compound, space group, case, method, remark, result, measured
TiZrHf4N2, No. 65, "superlattice, 1/1 stacking", r2SCAN+SOC, -, calculated band-gap energy 0.00 eV, -
ZnCoFeSi, No. 123, "superlattice, 1/1 stacking", DFT-PBEsol, -, average DOS within approximately ±0.4 eV of the Fermi level 0.977 states/eV per atom, -
Sc2Se3, -, ultrathin sheet, N12-SX, -, calculated band-gap energy 2.30 eV, -
Nb2SiC, No. 194, -, DFT (LDA), -, average DOS within approximately ±0.4 eV of the Fermi level 0.383 states/eV per atom, -
PbS2, No. 58, -, DFT (LDA), -, 50th-percentile optical transition energy 3.126 eV, -
MnPtSe2S2, P21/m, 2 + 2 superlattice, rev-vdW-DF2, -, average volume per atom 19.3 Å³ per atom, -
Fe2CoNi2Ir7, Cmmm, 1 + 1 superlattice, MACE-MPA-0 (machine-learned potential), -, bulk modulus B 284 GPa, -
NiAs-type SnIr, No. 194, -, DFT (LDA), doubtful: it includes the strain energy of another functional's geometry, E_form -0.09 eV per atom, -
Co6TiTa, No. 107, "superlattice, 1/1 stacking", DFT-PBEsol, doubtful, net magnetization 0.49 Bohr magnetons per atom, -
Al2SnBi2, I4/mmm, -, DFT-r2SCAN, doubtful: it relaxed to a cell whose proportions differ from the given one's by over 8%, average DOS within approximately ±0.4 eV of the Fermi level 0.546 states/eV per atom, -
AuCeGe, No. 186, -, DFT-r2SCAN, -, highest spin moment of any atom 0.759 μ_B, "ordered moment 1.1 μB (for Ce, neutron powder diffraction)"
PtNiPd2Si2, No. 25, "superlattice, 3/3 stacking", N12, -, E_form -0.78 eV per atom, -
Ti3Hf3Te4Se2, No. 155, "superlattice, 1/1 stacking", PET-MAD-S 1.6 (machine-learned potential), -, bulk modulus B 104 GPa, -
Nb3Ru, Cmcm, -, DFT-r2SCAN, -, E_form -0.24 eV per atom, -
Co3PtZr2Si2Ge2, No. 6, "superlattice, 2/2 stacking", DFT-r2SCAN, -, average DOS within approximately ±0.4 eV of the Fermi level 0.479 states/eV per atom, -
WRu2In, Fm-3m, -, PBEsol+DMFT, -, calculated band-gap energy 0.00 eV, -
ScLuH2Br4, No. 187, "superlattice, 1/1 stacking", r2SCAN+D3(BJ), -, calculated band-gap energy 3.03 eV, -
FeZnNa2F6, No. 38, "superlattice, 2/2 stacking", DFT-r2SCAN, -, calculated band-gap energy 0.81 eV, -
ZnHgS2, No. 8, -, DFT-HSE06, -, calculated band-gap energy 1.57 eV, -
Ni2AsSe2, -, "sheet, two layers, turned 180°, Se over As", r2SCAN+D3(BJ), -, lattice constant a 3.574 angstrom; avg. NN distance rNN 2.371 angstrom; thickness between the outermost atoms 12.35 angstrom; distance between the centres of the two layers 7.535 angstrom, -
Al4Au3SrBaAs, No. 25, "superlattice, 1/1 stacking", DFT-r2SCAN, -, E_form -0.66 eV per atom, -
SnPb3SeSTe2, No. 8, "superlattice, 1/1 stacking", DFT-PBEsol, -, E_form -0.41 eV per atom, -
cubic AlLaO3, -, -, DFT-r2SCAN, -, lattice constant a 3.784 angstrom; volumetric mass density 6.556 g/cc; avg. NN distance rNN 2.049 angstrom; mean nearest-neighbour (NN) distance of lanthanum for a coordination number of 12 2.676 angstrom, "a = 3.791 Å (cubic perovskite); AlLaO3 (rhombohedral perovskite, R-3c): density 6.51 g/cm³"
HgAuAgLi2Hf, No. 7, "superlattice, 2/2 stacking", DFT-r2SCAN, -, mean nearest-neighbour (NN) distance of gold for a coordination number of 12 2.948 angstrom; mean nearest-neighbour (NN) distance of silver for a coordination number of 12 2.975 angstrom, -